Computed values

beta-InSe in P63/mmc / LDA (VWN) / calculated band gap 0.2 eV; vs lab value: band gap 1.34 eV (single crystal, 17 K, optical absorption edge)
ordered Zr$_{0.5}$Ti$_{0.5}$Ge$_{0.5}$Si$_{1.5}$ in C2, No. 5, (001) in-plane biaxial strain of -3%, no out-of-plane cell relaxation / DFT (PBE) / calculated band gap 0.0 eV